DFT results

Experimentally, unstrained GeO2 (rutile, P42/mnm) has a highest zone-centre phonon of 870 cm⁻¹ (B2g Raman). We ran r2SCAN on GeO2 (Pna2_1) (-0.5% uniaxial strain along [100]) (remark: without LO-TO splitting) and found that its highest optical phonon frequency at Γ is 952 cm⁻¹. When NbNi2Ga (Fm-3m) (on the lattice of VNi2Ga) is calculated with PBEsol (remark: without LO-TO splitting), the highest optical phonon frequency at Γ is 242 cm⁻¹. When Sc2YAl2N5 (R3m) (+3% biaxial strain in the (0001) plane) is calculated with PET-OMat-S+D3(BJ) (machine-learned potential) (remark: without LO-TO splitting), the highest optical phonon frequency at Γ is 664 cm⁻¹. When YWN3 (R3c) (-3% uniaxial strain along [11-20]) is calculated with r2SCAN (remark: without LO-TO splitting), the highest optical phonon frequency at Γ is 992 cm⁻¹. We ran SOGGA on full-Heusler YPd2Sn (at 2.5 GPa) (remark: without LO-TO splitting) and found that its highest optical phonon frequency at Γ is 185 cm⁻¹. We ran HSE06 on CaMoAsO6 (P312) (remark: without LO-TO splitting) and found that its highest optical phonon frequency at Γ is 758 cm⁻¹. When Ti2VSi2 (P4/mbm) (-0.5% uniaxial strain along [110]) is calculated with HSE06 (remark: without LO-TO splitting), the highest optical phonon frequency at Γ is 508 cm⁻¹. We ran PBEsol on ZrLiSi (P-6m2) (remark: without LO-TO splitting) and found that its highest optical phonon frequency at Γ is 566 cm⁻¹. Measurements on Ga2O3 (C2/m) find a highest zone-centre phonon of 767 cm⁻¹ (at room temperature, by Raman scattering, on a single crystal). When Ga2O3 (P6_3/mmc) is calculated with r2SCAN (remark: without LO-TO splitting), the highest optical phonon frequency at Γ is 717 cm⁻¹. When MgGeAsP (I2_12_12_1) is calculated with PBEsol (remark: without LO-TO splitting), the highest optical phonon frequency at Γ is 363 cm⁻¹. When D022 TaPt3 is calculated with MACE-MPA-0 (machine-learned potential) (remark: without LO-TO splitting), the highest optical phonon frequency at Γ is 140 cm⁻¹. When Ru2GeSn (P4/mmm) is calculated with PET-OMat-S (machine-learned potential) (remark: without LO-TO splitting), the highest optical phonon frequency at Γ is 249 cm⁻¹. We ran HSE06 on Hf2Si (I4/mcm) (+1.2% biaxial strain in the (001) plane) (remark: without LO-TO splitting) and found that its highest optical phonon frequency at Γ is 340 cm⁻¹. We ran r2SCAN on AlB3P2As2 (Cmm2) (remark: without LO-TO splitting) and found that its highest optical phonon frequency at Γ is 676 cm⁻¹. We ran PBEsol on Mg4AuCu (I422) (remark: without LO-TO splitting) and found that its highest optical phonon frequency at Γ is 264 cm⁻¹. When LaIr2Ga2 (I4/mmm) is calculated with PBEsol (remark: without LO-TO splitting), the highest optical phonon frequency at Γ is 250 cm⁻¹. When PtAgC4N4 (Cmcm) (on the lattice of NiAgC4N4) is calculated with rVV10 (remark: without LO-TO splitting), the highest optical phonon frequency at Γ is 2273 cm⁻¹. We ran r2SCAN on Pd3S (Cmcm) (remark: without LO-TO splitting) and found that its highest optical phonon frequency at Γ is 361 cm⁻¹. We ran PET-OMAD-S (machine-learned potential) on NbV2Zn3 (C2/m) (on the lattice of NbV2Al3) (remark: without LO-TO splitting) and found that its highest optical phonon frequency at Γ is 243 cm⁻¹. We ran r2SCAN on TaMo7 (P4/mmm) (remark: without LO-TO splitting) and found that its highest optical phonon frequency at Γ is 265 cm⁻¹. We ran optPBE-vdW on Ba2CaPbSe4 (P2/m) (remark: without LO-TO splitting) and found that its highest optical phonon frequency at Γ is 176 cm⁻¹. We ran r2SCAN on Y2Ti3MnAl4C2 (Fmmm) (remark: not the ground state; without LO-TO splitting) and found that its highest optical phonon frequency at Γ is 621 cm⁻¹. We ran vdW-DF3-opt1 on PtZnF4 (I-4) (remark: without LO-TO splitting) and found that its highest optical phonon frequency at Γ is 587 cm⁻¹. Measurements on unstrained GaAs (F-43m) find a highest zone-centre phonon of 269.1 cm⁻¹ (polycrystal, 295 K, micro-Raman). When zinc-blende GaAs (+2.4% uniaxial strain along [111]) is calculated with r2SCAN (remark: without LO-TO splitting), the highest optical phonon frequency at Γ is 263 cm⁻¹.